Computed values

HfZrO4 [Pc], +0.5% biaxial strain in the (010) plane | r2SCAN | mean atomic volume: 11.7 Å3/atom
GaAlP2 [Pmc21], +1.2% uniaxial strain along [001] | GFN1-xTB (tight binding) | E_strain: 1.278 meV/atom | uniaxial tensile stress (negative in compression): 1.541 GPa
monoclinic AlGaO3, under biaxial strain of -0.75% in the (001) plane | SevenNet-l3i5 (machine-learned potential) | E_strain: 1.293 meV/atom | ⟨σ∥⟩ (tension positive): -2.662 GPa
AlScLa2O6 [P4/mmm], under an applied pressure of 8 GPa | PBE | unit cell dimension a: 5.466 Å | lattice parameter c: 3.931 Å | crystal density: 6.303 g cm⁻³ | average nearest-neighbour interatomic distance: 2.058 Å | shortest center-to-vertex distance in the La coordination polyhedron: 2.733 Å | longest center-to-vertex distance in the La coordination polyhedron: 2.758 Å
CdAu [Pm-3m], using the AuZn cell parameters | PBEsol | average nearest-neighbour interatomic distance: 2.710 Å | avg. NN distance at the Cd site (8 neighbors): 2.710 Å
Cd3SeTe2 [C2], under biaxial strain of -1.5% in the (001) plane | r2SCAN+D4 | calculated lowest direct bandgap: 0.779 eV
Cu2Co [I4/mmm] | rSCAN | magnetic moment per atom: 0.59 μ_B/atom
A-type Y2O3, under an applied pressure of 10 GPa | PBE+SOC | calculated lowest direct bandgap: 4.827 eV; vs experimental value: Y2O3 (Ia-3) at ambient pressure: band gap 5.5 eV
HfTi2SrO6 [R32] | PBE | formation energy: -2.93 eV per atom
Ni2DyB2 [C2/c] | PBE | formation energy: -0.56 eV per atom
GaBP2 [R3m], uniaxial strain ε = -1% along [0001] | PBEsol (remark: without LO-TO splitting) | ω_max(Γ): 734 cm-1
rutile SnO2 [P4_2/mnm] | MACE-MPA-0+D3(BJ) (machine-learned potential) | mean atomic volume: 12.3 Å3/atom; vs experimental value: volume 11.97 Å³/atom (diffraction)
ZnSe [P6_422] | LDA (remark: without LO-TO splitting) | ω_max(Γ): 249 cm-1; vs experimental value: ZnSe (zincblende, F-43m): highest zone-centre phonon 207 cm⁻¹ (Raman scattering)
Hf3TiC4 [Pmmm], +2% biaxial strain in the (001) plane | r2SCAN | DOS near EF (about ±0.2 eV): 0.125 states/eV per atom | E_strain: 16.25 meV/atom | ⟨σ∥⟩ (tension positive): 10.68 GPa
cristobalite-type BPO4 [I-4], uniaxial strain ε = -1% along [110] | MACE-MPA-0 (machine-learned potential) | E_strain: 0.333 meV/atom | uniaxial tensile stress (negative in compression): -0.945 GPa
ZrHfSnBaO6 [I-4] | MACE-MPA-0 (machine-learned potential) | mean atomic volume: 14.6 Å3/atom